DFT results

Compound; Space group; Case; Functional; Remark; Average volume per atom [Å^3/atom]; lab value
CaZn; Cmcm; -; DFT (PBEsol); -; 25.3; -
BaCr4InO7; F-43m; -; r2SCAN meta-GGA; -; 13.4; -
Fe5Co3NiPd; Cm; uniaxially strained by +0.75% along [010]; SevenNet-0 (machine-learned potential); -; 11.9; -
InSb; P42/mnm; -; mBEEF; -; 37.1; InSb (F-43m): volume 34.12 Å³/atom (diffraction)
Mo2IrO6; P-3m1; under 7.5 GPa pressure; CHGNet 0.3.0 (machine-learned potential); not the ground state; 10.2; -
TiNb4; C2/m; -; PET-OMat-S (machine-learned potential); -; 18.1; -
CrNi2; Fmmm; -; DFT (PBEsol); -; 10.6; -
Li2ZnGeS4; I-42m; -; DFT (PBEsol); -; 19.4; Li2ZnGeS4 (Pc): volume 19.84 Å³/atom (296 K, diffraction)
α-WCl6; -; under 1.5 GPa pressure; vdW-DF-C09; -; 22.0; WCl6 (R-3) at ambient pressure: volume 25.50 Å³/atom (diffraction)
CGe13Si2; P3m1; -1% biaxial strain in the (0001) plane; PET-MAD-S 1.6 (machine-learned potential); -; 20.8; -
ordered Cd0.5Hg0.5O; I-42d; -; DFT (PBEsol); -; 16.9; Cd0.5Hg0.5O (C2/m): volume 15.04 Å³/atom (diffraction)
NiCu7; I4/mmm; -; HSE06 hybrid DFT; -; 11.7; -